Benchmark for chalcopyrite CuGaS2

### Electronic dielectric constant
| source | value | notes |
|---|---|---|
| expt. | 6.15 | 298 K |
| r²SCAN+D3 | 7.39 | calculated |
| revPBE | 8.85 | calculated |
| PBE+D3 | 8.58 | calculated |
| r²SCANh | 6.65 | calculated |
| LDA | 8.8 | calculated |
| BLYP | 9.73 | calculated |
| PBEsol | 8.85 | calculated |
| r²SCAN | 7.41 | calculated |
| PBE0 | 6.26 | calculated |
| HSEsol | 6.47 | calculated |
| HSE06 | 6.35 | calculated |
| PBE | 8.89 | calculated |
| r²SCAN, on the r²SCAN+D4 structure | 7.39 | calculated |
| an independent-particle absorption spectrum (r²SCAN, shifted to HSE06's gap), by independent particles | 6.63 | calculated |

### Static dielectric constant
| source | value | notes |
|---|---|---|
| expt. | 9.53 | average over crystal directions |
| expt. | 7.6 | - |
| expt. | 8.5 | 5 K, analysis of the exciton absorption edge |
| RPBE | 11.8 | calculated |
| r²SCAN0 | 8.25 | calculated |
| revPBE+D3 | 10.4 | calculated |
| revPBE | 11.7 | calculated |
| PBE+D3 | 10.9 | calculated |
| HSE06+D3 | 8.46 | calculated |
| HSE06 | 8.75 | calculated |
| PBE | 11.5 | calculated |
| r²SCAN | 9.76 | calculated |
| PBE0 | 8.64 | calculated |
| BLYP | 13.2 | calculated |
| LDA | 11 | calculated |
| PBEsol | 11.2 | calculated |
| B3LYP | 9.3 | calculated |

### Melting point
| source | value | notes |
|---|---|---|
| expt. | 1240 °C, or 1513 K | chalcopyrite, exactly stoichiometric composition |
| expt. | 1280 °C, or 1553 K | - |
| PBEsol | 1324 K | calculated |

### Lattice thermal conductivity at 300 K
| source | value | notes |
|---|---|---|
| expt. | 9.3 W/(m K) | thermal conductivity, 295 K |
| PBEsol | 14.68 W/(m K) | calculated |
| Boltzmann equation in r²SCAN | 11.1 W/(m K) | calculated |
| PET-OMat-S (machine-learned potential) | 8.567 W/(m K) | calculated |
| r²SCAN | 10.96 W/(m K) | calculated |
| Boltzmann equation in PBEsol | 14.81 W/(m K) | calculated |
| Boltzmann equation in r²SCAN+rVV10 | 12.5 W/(m K) | calculated |
| Boltzmann equation in the hybrid HSE06 | 9.39 W/(m K) | calculated |
| Boltzmann equation in the hybrid HSE06, by the Boltzmann equation in HSE06 | 9.39 W/(m K) | calculated |

### Thermal expansion at 300 K
| source | value | notes |
|---|---|---|
| expt. | 7.7 10⁻⁶/K | - |
| expt. | 8.83 10⁻⁶/K | 295 K, quoted from Yamamoto et al. 1979 |
| expt. | 8 10⁻⁶/K | chalcopyrite, 295 K, X-ray diffraction |
| r²SCAN+rVV10 | 8.9 10⁻⁶/K | calculated |
| PBEsol | 7.52 10⁻⁶/K | calculated |
| r²SCAN | 8.775 10⁻⁶/K | calculated |
| r²SCAN+rVV10, quasi-harmonic to first order | 8.6 10⁻⁶/K | calculated |
| PET-OMAD-S (machine-learned potential) | 7.683 10⁻⁶/K | calculated |

### Volume
| source | value | notes |
|---|---|---|
| expt. | 18.72 Å³/atom | diffraction |
| expt. | 18.75 Å³/atom | diffraction |
| PET-MAD-S 1.6+D3(BJ) (machine-learned potential) | 18.33 Å³/atom | calculated |
| PBEsol | 18.29 Å³/atom | calculated |
| HISS+SOC | 18.68 Å³/atom | calculated |
| MACE-MPA-0 (machine-learned potential) | 19.2 Å³/atom | calculated |
| vdW-DF2 | 20.92 Å³/atom | calculated |
| r²SCAN+rVV10 | 18.37 Å³/atom | calculated |
| LDA | 17.87 Å³/atom | calculated |
| PBE | 19.19 Å³/atom | calculated |
| HSE06 | 18.94 Å³/atom | calculated |
| HSEsol | 18.31 Å³/atom | calculated |
| CHGNet 0.3.0+D3(BJ) (machine-learned potential) | 18.18 Å³/atom | calculated |
| r²SCAN | 18.59 Å³/atom | calculated |
| AM05 | 18.38 Å³/atom | calculated |
| SCAN | 18.49 Å³/atom | calculated |

### Bulk modulus
| source | value | notes |
|---|---|---|
| expt. | 96 GPa | - |
| expt. | 94 GPa | chalcopyrite |
| expt. | 97 GPa | chalcopyrite |
| vdW-DF-cx, under hydrostatic pressure | 84.6 GPa | calculated |
| LDA, under hydrostatic pressure | 96.5 GPa | calculated |
| PBEsol | 87.42 GPa | calculated |
| r²SCAN+D4, under hydrostatic pressure | 89.2 GPa | calculated |
| revTPSS | 80.7 GPa | calculated |
| PBE | 75.4 GPa | calculated |
| HSE06+D3 | 89.6 GPa | calculated |
| PBE0 | 80.4 GPa | calculated |
| LDA | 96.3 GPa | calculated |
| r²SCAN | 86 GPa | calculated |
| revPBE | 68.8 GPa | calculated |
| BEEF-vdW | 68.7 GPa | calculated |
| r²SCAN+rVV10 | 89 GPa | calculated |
| HSE06 | 79 GPa | calculated |

### Lattice constant a
| source | value | notes |
|---|---|---|
| expt. | 5.347 Å | chalcopyrite, 298 K |
| expt. | 5.36 Å | 298 K |
| expt. | 5.347 Å | diffraction |
| expt. | 5.34 Å | experimental value quoted from Hahn et al. |
| PBE0 | 5.358 Å | calculated |
| r²SCAN | 5.32 Å | calculated |
| BEEF-vdW | 5.417 Å | calculated |
| LDA | 5.224 Å | calculated |
| PBEsol | 5.283 Å | calculated |
| r²SCAN0 | 5.336 Å | calculated |
| revTPSS | 5.333 Å | calculated |
| RPBE | 5.438 Å | calculated |
| HSE06+D3 | 5.287 Å | calculated |
| rVV10 | 5.399 Å | calculated |
| PBE | 5.373 Å | calculated |
| HSE06 | 5.365 Å | calculated |
| PBE+D3 | 5.302 Å | calculated |
| revPBE+D3 | 5.279 Å | calculated |

### Highest zone-center phonon (calculated without LO-TO splitting)
| source | value | notes |
|---|---|---|
| expt. | 372 cm⁻¹ | chalcopyrite, Raman spectroscopy |
| PBE | 339 cm⁻¹ | calculated |
| PET-OMat-S (machine-learned potential) | 342.4 cm⁻¹ | calculated |
| LAK | 351 cm⁻¹ | calculated |
| vdW-DF3-opt2 | 347 cm⁻¹ | calculated |
| MS2 | 363 cm⁻¹ | calculated |
| r²SCAN | 361 cm⁻¹ | calculated |
| vdW-DF2 | 306 cm⁻¹ | calculated |
| vdW-DF-cx | 354 cm⁻¹ | calculated |
| PET-MAD, harmonic, on a structure that the potential relaxed and DFT didn't | 347 cm⁻¹ | calculated |
| PET-MAD-S 1.6 (machine-learned potential) | 347 cm⁻¹ | calculated |
| optB86b-vdW | 348 cm⁻¹ | calculated |
| r²SCAN, harmonic | 361 cm⁻¹ | calculated |
| PBE0 | 367 cm⁻¹ | calculated |
| PET-OMAD, harmonic, on a structure that the potential relaxed and DFT didn't | 351 cm⁻¹ | calculated |

### Band gap
| source | value | notes |
|---|---|---|
| expt. | 2.53 eV | - |
| MVS | 1.74 eV | calculated |
| HSE06 | 2.15 eV | calculated |
| GW (G0W0@r²SCAN) | 1.67 eV | calculated |
| PBEsol | 0.80 eV | calculated |
| r²SCANh | 2.03 eV | calculated |
| TPSS | 0.98 eV | calculated |
| TASK | 1.85 eV | calculated |
| HSE12s | 2.47 eV | calculated |
| PBE | 0.68 eV | calculated |
| LDA | 0.82 eV | calculated |
| PBEsol-1/2, on the r²SCAN structure | 1.97 eV | calculated |
| PBEsol0 | 2.73 eV | calculated |
| r²SCAN | 1.25 eV | calculated |
| optB88-vdW+U | 1.34 eV | calculated |